Simulation summary

Zn4SSe3 (P3m1), -1.5% biaxial strain in the (0001) plane, other dimensions held by DFT-PBEsol -> lowest optical phonon at the zone centre (negative if imaginary) 41.85 cm⁻¹, mean electronic relative permittivity 6.914, long-wavelength refractive index (mean over directions) 2.629, birefringence (extraordinary less ordinary index) 0.034
MgCd4O5 (I4/m) by DFT-r2SCAN -> lowest optical phonon at the zone centre (negative if imaginary) 105.0 cm⁻¹
zinc-blende ZnTe, (111) plane strained biaxially by +2.25% by DFT-PBEsol -> lowest optical phonon at the zone centre (negative if imaginary) 168.6 cm⁻¹, mean lattice thermal conductivity at 300 K 15.81 W/(m K), lattice thermal conductivity across the c axis at 300 K 15.13 W/(m K), lattice thermal conductivity along the c axis at 300 K 17.17 W/(m K), mean lattice thermal conductivity at 300 K with a single isotope of each element 16.43 W/(m K); vs experiment: unstrained ZnTe (F-43m): thermal conductivity = 0.18 W/(cm K) (300 K, lattice part), thermal conductivity = 13.21 W/(m K) (295 K, photopyroelectric diffusivity and effusivity), thermal conductivity = 18 W/(m K) (300 K)
MgPd5 (Cmmm), -1.2% biaxial strain in the (001) plane by DFT-PBEsol -> lowest optical phonon at the zone centre (negative if imaginary) 123.7 cm⁻¹
SnSiC (Imm2), on the lattice of GeSiC by DFT-PBEsol -> lowest optical phonon at the zone centre (negative if imaginary) 25.60 cm⁻¹
hexagonal CuAl (#191), using the NiAl cell parameters by EAM (force field) -> lowest optical phonon at the zone centre (negative if imaginary) -158.7 cm⁻¹
Al4N3As (P3m1), at 3 GPa by DFT-HSE06 -> lowest optical phonon at the zone centre (negative if imaginary) -34.97 cm⁻¹
monoclinic CaBiSe3 (#12) by PET-OMAD-S (machine-learned potential) -> lowest optical phonon at the zone centre (negative if imaginary) 14.52 cm⁻¹
rhombohedral CsAg2CeCl6 (#146) by DFT-PBEsol -> lowest optical phonon at the zone centre (negative if imaginary) 39.40 cm⁻¹
rhombohedral Hf2CdC (#160) by DFT-PBEsol -> lowest optical phonon at the zone centre (negative if imaginary) 67.83 cm⁻¹
rhombohedral GaSF (#160), under 4 GPa pressure by r²SCAN+D3(BJ) -> lowest optical phonon at the zone centre (negative if imaginary) 116.8 cm⁻¹
orthorhombic Ni6SbAs (#65) by DFT-r2SCAN -> lowest optical phonon at the zone centre (negative if imaginary) -65.30 cm⁻¹
cubic CoRh7 (#225) by DFT-HSE06 (remark: not the ground state) -> lowest optical phonon at the zone centre (negative if imaginary) 122.5 cm⁻¹
MoPd2 (Immm) by DFT-r2SCAN -> lowest optical phonon at the zone centre (negative if imaginary) 137.7 cm⁻¹
tetragonal Cs2MoF5 (#123) by DFT-HSE06 (remark: not the ground state) -> lowest optical phonon at the zone centre (negative if imaginary) 38.22 cm⁻¹
monoclinic Sr2YAgS4 (#10), using the Sr2YAgSe4 cell parameters by DFT-PBEsol -> lowest optical phonon at the zone centre (negative if imaginary) -47.87 cm⁻¹, mean electronic relative permittivity 6.016, long-wavelength refractive index (mean over directions) 2.453